Calculated properties

FrYTe2 (P63/mmc) was studied in DFT (PBEsol), where its calculated lowest direct band-gap energy E_dir equals 1.633 eV.
SrLiAs (P63/mmc) was studied in HISS, where its calculated lowest direct band-gap energy E_dir equals 2.249 eV, its hole effective mass (harmonic mean over directions) equals 0.280 mₑ, its G_Hill equals 37.21 GPa, its Hill-averaged Young's modulus equals 87.04 GPa, its single-crystal elastic constant C11 equals 103.1 GPa and its single-crystal elastic constant C12 equals 18.68 GPa.
layered LiO2Rh was studied in HSE06 hybrid DFT, where its calculated lowest direct band-gap energy E_dir equals 3.421 eV.
Br6In2KLu (R3, no. 146) was studied in HISS+SOC, where its calculated lowest direct band-gap energy E_dir equals 4.620 eV.
CaAl2S4 (Cccm) was studied in vdW-DF-cx, where its calculated lowest direct band-gap energy E_dir equals 3.720 eV. In the lab, CaAl2S4 (Fddd) shows a band gap of 4.83 eV (single crystal, 13 K, optical absorption).
AgAlGa4S8 (P-42m, no. 111) was studied in HSE06 hybrid DFT, where its calculated lowest direct band-gap energy E_dir equals 2.617 eV.
Within DD-r2SCANH, CO3Sr (R3m, no. 160) is found to have a calculated lowest direct band-gap energy E_dir of 8.445 eV.
wakefieldite (O4VY) was studied in GLLB-SC, where its calculated lowest direct band-gap energy E_dir equals 4.902 eV. As measured, it has a band gap of 3.8 eV (zircon, single crystal, optical absorption and reflectance).
BiCuOS (P4/nmm) was studied in GW (G₀W₀@r2SCAN), where its calculated lowest direct band-gap energy E_dir equals 1.117 eV. In experiments on it, the band gap is 1.07 eV (approximate).
Within r2SCAN0, CaIn4O8Sr (F-43m, no. 216) is found to have a calculated lowest direct band-gap energy E_dir of 4.454 eV.
Within HSE06 hybrid DFT, HfK2Na2Te4 (C222, no. 21) is found to have a calculated lowest direct band-gap energy E_dir of 2.771 eV and a hole effective mass (harmonic mean over directions) of 0.936 mₑ.
Within B3PW91, CsS4TlY2 (P-6m2, no. 187) (at the lattice parameters of CsY2TlSe4) is found to have a calculated lowest direct band-gap energy E_dir of 3.808 eV.
Within GW (G₀W₀@r2SCAN), Na3In2GaO6 (P-31m) (+2% uniaxial strain along [0001]) is found to have a calculated lowest direct band-gap energy E_dir of 4.018 eV.
Sr4ZnCdBi4 (Cm) (+2.4% biaxial strain in the (001) plane) was studied in PBE0 (remark: doubtful), where its calculated lowest direct band-gap energy E_dir equals 0.842 eV.
CaCoH6Na (F-43m, no. 216) was studied in HSE06 hybrid DFT, where its calculated lowest direct band-gap energy E_dir equals 4.492 eV.
Within DD-RSH-CAM, C2ClNO (P-1) is found to have a calculated lowest direct band-gap energy E_dir of 7.862 eV.
Within HSE06 hybrid DFT, O4PtTi (I4_1md, no. 109) (at the lattice parameters of SnPtO4) is found to have a calculated lowest direct band-gap energy E_dir of 2.173 eV.
Cd2AlBiO6 (R3) was studied in RS-DDH+SOC, where its calculated lowest direct band-gap energy E_dir equals 2.607 eV.
Ca4MgSe5 (R-3m, no. 166) was studied in DD-RSH-CAM+SOC, where its calculated lowest direct band-gap energy E_dir equals 4.141 eV.
HgZn3S2Se2 (Pm) (+1% uniaxial strain along [100]) was studied in DD-PBE0+SOC, where its calculated lowest direct band-gap energy E_dir equals 1.707 eV.
N2OSiZr (Cc, no. 9) was studied in DFT-LDA, where its calculated lowest direct band-gap energy E_dir equals 3.431 eV.
Within DD-PBE0, Cs2F2H4K3Na (C2, no. 5) (under biaxial strain of +1% in the (001) plane) is found to have a calculated lowest direct band-gap energy E_dir of 6.180 eV.
Within HSE06 hybrid DFT, FLaSe (R-3m, no. 166) (at the lattice parameters of LaSF) is found to have a calculated lowest direct band-gap energy E_dir of 3.593 eV. In the lab, unstrained FLaSe (P4/nmm) shows a band gap of 2.3 eV (powder, diffuse reflectance).
Ag2O4SiZn (Pc, no. 7) (under biaxial strain of -3% in the (001) plane) was studied in HSE06 hybrid DFT, where its calculated lowest direct band-gap energy E_dir equals 2.437 eV, its energy relative to the unstrained structure equals 7.923 meV/atom and its average of the two in-plane principal stresses (tension taken as positive) equals -3.069 GPa.